Mg2CuO3 (Immm), +0.8% uniaxial strain along [010] by PBE => average DOS within approximately ±0.2 eV of the Fermi level 0.474 states/eV per atom, spin polarisation near the Fermi level -76.12 %, highest spin moment of any atom 0.588 μ_B, total energy per atom referenced to zero strain 0.135 meV/atom, applied uniaxial stress (σ > 0 for tension) 1.193 GPa
Co3Pd2Ge2Si3 (Cmmm) by PBE => average DOS within approximately ±0.2 eV of the Fermi level 0.529 states/eV per atom
HfNi2Si2 (I4/mmm), ε_biax = +3% in the (100) plane by PBE => average DOS within approximately ±0.2 eV of the Fermi level 0.567 states/eV per atom
CrMnTe2 (Pmma), Pmc2₁ symmetry before relaxation by r²SCAN (remark: doubtful: it relaxed to a cell whose proportions differ from the given one's by over 8%) => average DOS within approximately ±0.2 eV of the Fermi level 0.419 states/eV per atom, spin polarisation near the Fermi level 54.39 %, highest spin moment of any atom 4.398 μ_B
ordered Al0.5Ga0.5 (P4/mmm) by rVV10 => average DOS within approximately ±0.2 eV of the Fermi level 0.400 states/eV per atom, mean Fermi speed 14.47 10⁵ m/s
ordered PtGe0.25Si0.75 (Pm), ε_biax = -3.6% in the (100) plane by LDA => average DOS within approximately ±0.2 eV of the Fermi level 0.275 states/eV per atom, total energy per atom referenced to zero strain 33.09 meV/atom, average of the two in-plane principal stresses (tension taken as positive) -9.329 GPa
Zn2PBr (P-6m2) by revTPSS => average DOS within approximately ±0.2 eV of the Fermi level 0.125 states/eV per atom
hexagonal close-packed aluminum by r2SCAN+rVV10 => average DOS within approximately ±0.2 eV of the Fermi level 0.390 states/eV per atom, mean Fermi speed 15.03 10⁵ m/s, shear modulus (VRH average) 30.71 GPa, Young's modulus E in the Hill approximation 82.74 GPa, c11 143.9 GPa, c12 66.52 GPa; vs measured: Al (Fm-3m): shear modulus 25 GPa, Young's modulus 70 GPa (thin rod)
CaCu5-type YNi5, under biaxial strain of +3% in the (0001) plane, other dimensions fixed by PBE => average DOS within approximately ±0.2 eV of the Fermi level 1.012 states/eV per atom, spin polarisation near the Fermi level -35.78 %, highest spin moment of any atom 0.376 μ_B
TaTiC2 (P4/mmm) by LDA+SOC => average DOS within approximately ±0.2 eV of the Fermi level 0.304 states/eV per atom, mean Fermi speed 6.758 10⁵ m/s
WMnO4 (Cmmm), in the unit cell of CrMnO4 by PBE => average DOS within approximately ±0.2 eV of the Fermi level 0.536 states/eV per atom, spin polarisation near the Fermi level -46.34 %, highest spin moment of any atom 2.283 μ_B; vs measured: WMnO4 (P2/c): ordered moment 4.6 μB (for Mn, at a low temperature, by neutron powder diffraction, on a polycrystal)
ordered Hf0.5Zr0.5WMo (Imm2), ε_biax = +1.5% in the (001) plane by vdW-DF-C09 => average DOS within approximately ±0.2 eV of the Fermi level 0.499 states/eV per atom, total energy per atom referenced to zero strain 7.190 meV/atom, average of the two in-plane principal stresses (tension taken as positive) 4.119 GPa
Mg2ScTa (Pmm2), ε_biax = -2% in the (001) plane by PBEsol => average DOS within approximately ±0.2 eV of the Fermi level 1.048 states/eV per atom, total energy per atom referenced to zero strain 4.385 meV/atom, average of the two in-plane principal stresses (tension taken as positive) -1.897 GPa
La3Tl (Pm-3m), +2.4% biaxial strain in the (001) plane by rev-vdW-DF2 => average DOS within approximately ±0.2 eV of the Fermi level 1.298 states/eV per atom, mean Fermi speed 2.860 10⁵ m/s
rock-salt indium arsenide by PBE => average DOS within approximately ±0.2 eV of the Fermi level 0.602 states/eV per atom, mean Fermi speed 8.096 10⁵ m/s
LaPd2Si2 (I4/mmm), in the unit cell of LaMn2Si2 by WC => average DOS within approximately ±0.2 eV of the Fermi level 0.712 states/eV per atom
RuFeCoSi (F-43m) by LDA => average DOS within approximately ±0.2 eV of the Fermi level 0.701 states/eV per atom, mean Fermi speed 2.440 10⁵ m/s, spin polarisation near the Fermi level -46.69 %, highest spin moment of any atom 2.627 μ_B
TiVGe2Si2 (F222), +3.38% shear deformation between [001] and [100] by LDA => average DOS within approximately ±0.2 eV of the Fermi level 0.356 states/eV per atom
Co3Pt2Cu3 (P-4m2) by BLYP => average DOS within approximately ±0.2 eV of the Fermi level 1.091 states/eV per atom, spin polarisation near the Fermi level -67.19 %, highest spin moment of any atom 1.742 μ_B
Pt7Rh (P4/mmm) by SCAN => average DOS within approximately ±0.2 eV of the Fermi level 0.939 states/eV per atom
ordered GaP0.2Sb0.8 (R3m) by PBE (remark: doubtful) => average DOS within approximately ±0.2 eV of the Fermi level 0.041 states/eV per atom
palladium silicide (Pd2Si) (Fm-3m), under biaxial strain of +1.5% in the (001) plane, other dimensions fixed by LDA => average DOS within approximately ±0.2 eV of the Fermi level 0.564 states/eV per atom, mean Fermi speed 5.723 10⁵ m/s
GaAlNSb (Pmm2) by PBE => average DOS within approximately ±0.2 eV of the Fermi level 0.309 states/eV per atom, mean Fermi speed 7.212 10⁵ m/s
ordered Ta0.75Nb0.25C (C2/m) by r²SCAN => average DOS within approximately ±0.2 eV of the Fermi level 0.322 states/eV per atom
Ru3Ga4 (C2/m), ε_biax = -0.5% in the (100) plane by PBEsol => average DOS within approximately ±0.2 eV of the Fermi level 0.747 states/eV per atom, total energy per atom referenced to zero strain 0.291 meV/atom, average of the two in-plane principal stresses (tension taken as positive) -0.658 GPa
AuAg3In (R3m), ε_biax = +1.5% in the (0001) plane by r²SCAN => average DOS within approximately ±0.2 eV of the Fermi level 0.312 states/eV per atom, average of the two in-plane principal stresses (tension taken as positive) 1.473 GPa
ordered Ga1.5Al0.5NAs (P3m1), 10 GPa by PBE => average DOS within approximately ±0.2 eV of the Fermi level 0.134 states/eV per atom
PdTe2 (P-3m1), +1% biaxial strain in the (0001) plane by r²SCAN => average DOS within approximately ±0.2 eV of the Fermi level 0.480 states/eV per atom
Mn6IrNi (P-6m2), in the unit cell of Mn6IrPt by PBE => average DOS within approximately ±0.2 eV of the Fermi level 0.855 states/eV per atom
δ-tungsten mononitride (P-6m2) by LDA => average DOS within approximately ±0.2 eV of the Fermi level 0.515 states/eV per atom, mean Fermi speed 7.020 10⁵ m/s
HfTiSi2 (P21/m), +3% biaxial strain in the (100) plane by PBEsol => average DOS within approximately ±0.2 eV of the Fermi level 0.302 states/eV per atom, total energy per atom referenced to zero strain 27.07 meV/atom, average of the two in-plane principal stresses (tension taken as positive) 8.527 GPa
1T-manganese ditelluride by rev-vdW-DF2 => average DOS within approximately ±0.2 eV of the Fermi level 0.709 states/eV per atom, mean Fermi speed 3.826 10⁵ m/s, spin polarisation near the Fermi level -9.84 %, highest spin moment of any atom 2.990 μ_B, relative energy E_rel (reference: Pa-3 structure) -90.13 meV/atom; vs measured: MnTe2 (cubic, Pa-3): ordered moment 5 μB (for Mn, 4.2 K)